First-principles data

ordered Cd$_{0.5}$Zn$_{0.5}$Cl$_{2}$ (P2/m), 2D sheet, 1 monolayer by PET-OMat-S+D3(BJ) (machine-learned potential) → E$_{form}$ -1.28 eV/atom
TiMo (C2/m), (110) surface, 9.8 Å film by DFT-LDA → work function φ 3.99 eV
Ga$_{3}$In$_{2}$AlP$_{6}$ (Cm) by DFT (PBE) (remark: doubtful: it includes the strain energy of another functional's geometry) → E$_{form}$ -0.26 eV/atom
Sc$_{2}$CdO$_{4}$ (Fd$\bar{3}$m), neutral Sc on the Cd site, 28-atom supercell, referenced to the pure elements by DFT (PBEsol) → E$_{form}$ -3.65 eV
Zn$_{4}$CdMgO$_{6}$ (P3) by MACE-MPA-0 (machine-learned potential) → Voigt–Reuss–Hill shear modulus 33.90 GPa, E$_{VRH}$ 92.60 GPa, maximum zone-centre vibrational frequency of the computational cell 528.6 cm-1, E$_{mix}$ (ref. MgZn$_{2}$O$_{3}$ and CdZn$_{2}$O$_{3}$, both P31m) -4.175 meV/atom
IrNiGe (P4/nmm), (001) facet, thickness t = 12.2 Å by DFT (PBEsol) → near-Fermi-level density of states (DOS, window half-width ≈ 0.2 eV) 0.877 states/eV per atom
MgZn3O4 (P3m1), (11-20) surface, 4.9 Å film by HSE06@PBE → VBM depth below vacuum 7.31 eV
ordered Hf$_{0.5}$Zr$_{0.5}$O$_{2}$ (Cmmm), (100) facet, thickness t = 13.7 Å by HSE06@PBE → calculated VBM–CBM gap 5.63 eV
β-nickel monoaluminide, (110) facet, thickness t = 12.2 Å by DFT-LDA → work function φ 4.99 eV [measured: work function = 4.81 eV (CsCl structure (B2), (110) face, photoemission low-energy cutoff)]
PtZrSi$_{2}$ (Pmn2$_{1}$) by r2SCAN meta-GGA → near-Fermi-level density of states (DOS, window half-width ≈ 0.2 eV) 0.264 states/eV per atom
ThPt3 (P63/mmc) by MACE-MPA-0 (machine-learned potential) → Voigt–Reuss–Hill shear modulus 55.27 GPa, E$_{VRH}$ 150.2 GPa, C$_{11}$ 285.1 GPa, C$_{12}$ 155.9 GPa, C$_{13}$ 128.2 GPa, C$_{33}$ 223.3 GPa
NbTa$_{2}$Ge$_{4}$Si$_{2}$ (C222), (001) facet, thickness t = 13.4 Å by DFT (PBEsol) → mean distance to the closest neighbouring atom 2.612 Å, height difference between the highest and lowest nuclei in the film 11.44 Å, shortest interatomic distance 2.525 Å
HfWN2 (P-6m2) by DFT (PBEsol) → near-Fermi-level density of states (DOS, window half-width ≈ 0.2 eV) 0.177 states/eV per atom, average v$_{F}$ 2.758 10⁵ m/s
NbW2C2N (P3m1), neutral W vacancy (next to 3 C and 3 N), 24-atom cell, from the pure elements by SevenNet-l3i5 (machine-learned potential) → E$_{form}$ 2.81 eV
Sn$_{3}$SeTe$_{2}$ (P$\bar{3}$m1), neutral interstitial Te, 24-atom supercell, referenced to the pure elements by SevenNet-l3i5 (machine-learned potential) → E$_{form}$ 1.85 eV
NiAs-type nickel(II) sulfide by MACE-MPA-0 (machine-learned potential) → E$_{form}$ -0.27 eV/atom [measured: formation enthalpy = -92.8 kJ/mol (NiAs type, 298 K)]
In2GaSb2Bi (Imm2), (010) surface, 4.6 Å film by DFT (PBEsol) → electron affinity 3.99 eV
D019 Mg$_{0.75}$Cd$_{0.25}$, (10$\bar{1}$1) facet, thickness t = 7.4 Å by CHGNet 0.3.0 (machine-learned potential) → surface energy 0.37 J m-2
CaGeSi (R3m), (11$\bar{2}$0) facet, thickness t = 5.9 Å by PBE+D3(BJ) → work function φ 3.57 eV
ordered Ga$_{0.5}$Al$_{0.5}$P (P3m1) by DFT (PBE) → volume 20.9 Å³ per atom
ordered Mg$_{0.2}$Cd$_{0.2}$Zn$_{0.6}$O (Cm) by DFT (PBEsol) → average electron effective mass 0.15 m_0
orthorhombic germanium selenide, 2D sheet, 2 ML by LAK → VBM depth below vacuum 4.62 eV [measured: GeSe (orthorhombic (GeS-type, Pnma)): ionisation energy = 5.47 eV (photoemission)]
Ti2Pt2AlAs (Pmn21), (100) surface, 5.8 Å film by DFT (PBEsol) (remark: doubtful: the cells may differ in a second way, such as a distortion that only some of them made, so their differences needn't come from the stated change) → work function φ 4.37 eV
Ti (P6/mmm), (11-20) surface, 6.8 Å film by PET-OMat-S (machine-learned potential) → surface energy 1.87 J m-2 [measured: Ti (P63/mmc): mean surface energy = 1.7 J/m²]
PtCuAl3 (P3m1) by optB88-vdW → near-Fermi-level density of states (DOS, window half-width ≈ 0.4 eV) 0.213 states/eV per atom
ordered WS$_{0.5}$Se$_{1.5}$ (C2/m), 2D sheet, 2 ML by r2SCAN+D3(BJ) → VBM depth below vacuum 5.45 eV
ZnMgSiO$_{4}$ (I2$_{1}$2$_{1}$2$_{1}$) by r2SCAN meta-GGA (remark: doubtful: it includes the strain energy of another functional's geometry) → E$_{form}$ -2.67 eV/atom
orthorhombic magnesium silicon nitride, (010) facet, thickness t = 9.7 Å by DFT (PBE) → surface energy 1.91 J m-2
Ag3Cr3Se2STe3 (Cm) by PET-OMat-S (machine-learned potential) → bulk elastic modulus 55 GPa
WAs (I4$_{1}$md), (110) facet, thickness t = 7.1 Å by DFT-LDA → calculated VBM–CBM gap 0.00 eV
PbSnGe$_{2}$Si$_{2}$ (P1) by DFT (PBEsol) → near-Fermi-level density of states (DOS, window half-width ≈ 0.4 eV) 0.227 states/eV per atom, E$_{mix}$ (ref. SnGeSi and PbGeSi, both Ima2) 15.45 meV/atom
ordered In$_{0.5}$Al$_{0.5}$Sb (R3m), Sb-site Sn (next to 3 Al and 1 In), 1/14 substitution by r2SCAN meta-GGA (remark: doubtful) → substitutional energy 1.02 eV